DFT results

## K2NaInP2 (C2/c, monoclinic), neutral V(K), simulation box of 24 atoms
AM05 results
remark: doubtful: the moment doesn't fit the electron count, so bands are partly filled on this k-mesh
net spin magnetic moment per cell: 0.674 μ_B
maximum site-projected spin moment: 0.136 μ_B

## MgNi2P2 (I4/mmm), Mn substituting for Ni, 1 in 10
r²SCAN results
ΔE_sub: 0.5 eV

## La2Zn2CdGa2 (C2/m, monoclinic)
SevenNet-0 (machine-learned potential) results
speed of sound (shear waves, polycrystal): 1.438 km/s
Debye temperature from elastic wave velocities: 170.6 K

## HfAuIn(001) (Cmcm, orthorhombic), film thickness 5.1 Å
HSE06 results
remark: doubtful: it includes the strain energy of another functional's geometry
surface formation energy: 1.4 J m⁻²

## LaY3Ag2 (P4/mmm)
MACE-MPA-0 (machine-learned potential) results
stiffness matrix element C44: 29.46 GPa
Voigt-Reuss-Hill Poisson ratio ν_VRH: 0.265
polycrystalline P-wave velocity: 3.495 km/s
speed of sound (shear waves, polycrystal): 1.975 km/s
Debye temperature from elastic wave velocities: 215.8 K

## MgCdHg2Se4 (P3m1), neutral Li interstitial, 32-atom cell
r²SCAN results
displacement d_max of the most displaced host atom: 0.171 Å

## Hf2Ti2C3N(11-20) (R-3m, rhombohedral), film thickness 7.9 Å
PBEsol results
density of states within about 0.2 eV of the Fermi energy: 0.303 states/eV per atom

## TiNb2Sn(110) (F-43m, cubic), film thickness 4.6 Å
PBEsol results
electron work function: 4.3 eV

## hexagonal gallium(II) sulfide, Sb(S), site fraction 1/16
rVV10 results
remark: doubtful
net spin magnetic moment per cell: 0.312 μ_B
maximum site-projected spin moment: 0.087 μ_B

## c-titanium(IV) sulfide, Ge(Ti), site fraction 1/16
r2SCAN+SOC results
ΔE_sub: 4.2 eV

## In2BPAs2 (Imm2)
PBEsol results
formation energy: 0.1 eV atom⁻¹

## BaV2O6 (P21/c), (010) surface, 10.6 Å film
LDA+U results
E_vac − E_VBM: 6.4 eV

## Ti5Te4 (I4/m), Zr substituting for Ti (7-fold site), 1 in 15
r²SCAN results
lattice parameter a: 10.23 Å
cell parameter along the c axis: 3.780 Å
average distance from the impurity site to the 7 nearest atoms: 2.910 Å
relative change in mean atomic volume: 1.359 %

## Li2CdSiS4(100) (I-4, tetragonal), film thickness 14.0 Å
MS-PBEl results
remark: doubtful: it includes the strain energy of another functional's geometry
surface formation energy: 0.5 J m⁻²

## HfTi2Ni2Si3 (Pm), neutral Ni-on-Ti antisite (9-fold site), 32-atom cell, from the pure elements
r2SCAN+rVV10 results
formation energy: 0.9 eV

## NiAs-type TiSe (P63/mmc), Zr substituting for Ti, 1 in 18
HSE06 results
ΔE_sub: -0.3 eV

## La4SnSe3(100) (I4/mmm, tetragonal), film thickness 9.2 Å
PET-MAD-S 1.6 (machine-learned potential) results
surface formation energy: 0.5 J m⁻²

## PdSi3P2 (P1), In substituting for Si (site 6 of 6), 1 in 18
PET-MAD-S 1.6 (machine-learned potential) results
ΔE_sub: 0.5 eV

## NaMg2AlS4 (I-42m), (100) surface, 9.0 Å film
PBEsol results
electron affinity (EA): 4.0 eV

## Ti2NbC (C2/m)
HSE06 results
remark: doubtful: it includes the strain energy of another functional's geometry
formation energy: -0.5 eV atom⁻¹

## CaMg8Rh4 (I4/mmm)
HSE06 results
formation energy: -0.5 eV atom⁻¹

## Ti4Nb3VN8 (Cm, monoclinic), Zr(Ti) (site 3 of 4), site fraction 1/12
r²SCAN results
ΔE_sub: 0.3 eV

## Nb5In2 (C2/m), (100) surface, 5.0 Å film
PBEsol results
surface formation energy: 2.1 J m⁻²

## copper diselenide(0001) (P6_3/mmc, hexagonal), film thickness 9.7 Å
HSE06 results
calculated bandgap energy: 0.0 eV
experiment: bulk CuSe2 (Pa-3): band gap 0 eV (a metal, no gap)

## H2MnOCl2(100) (Pnma, orthorhombic), film thickness 13.3 Å
PBEsol+DMFT results
maximum dynamically screened moment of a d shell in the paramagnetic state: 4.881 μ_B
largest instantaneous d-shell magnetic moment: 4.893 μ_B

## Hg2NbF6(10-10) (P-31m, trigonal), film thickness 8.7 Å
HSE06 results
calculated bandgap energy: 0.0 eV

## Ni4Ag3In3 (P-3m1, trigonal), neutral Ni(i), 30-atom cell, μ_i = μ_i(pure element)
LDA results
remark: doubtful: it includes the strain energy of another functional's geometry
formation energy: -0.4 eV

## TaNb6(100) (I4/mmm, tetragonal), film thickness 8.2 Å
r²SCAN results
calculated bandgap energy: 0.0 eV

## ordered Hf0.5Zr0.5N (Pmmn, orthorhombic), neutral V(Hf), 32-atom cell, μ_i = μ_i(pure element)
r²SCAN results
remark: doubtful
formation energy: 4.1 eV

## KCoCl3, thin (10-10)-oriented layer, thickness ≈ 12 Å, indices referred to the ordered cell
SOGGA results
density of states within about 0.2 eV of the Fermi energy: 0.845 states/eV per atom
spin polarisation of the electronic states near the Fermi level: -94.94 %
maximum site-projected spin moment: 2.430 μ_B

## Cu8Sb, thin (110)-oriented layer, ≈11 Å thick, Cu → Au substitution at the outermost Cu sites
r²SCAN results
remark: doubtful
density of states within about 0.2 eV of the Fermi energy: 0.318 states/eV per atom

## Co5RuNi6Cu3 (P31m, trigonal)
PBEsol results
mass density: 9.665 g cm⁻³
average nearest-neighbor distance ⟨d_NN⟩: 2.451 Å
lattice parameter a: 4.298 Å
cell parameter along the c axis: 10.08 Å
average distance from Co to its 12 nearest neighbors: 2.465 Å
average distance from Ru to its 12 nearest neighbors: 2.479 Å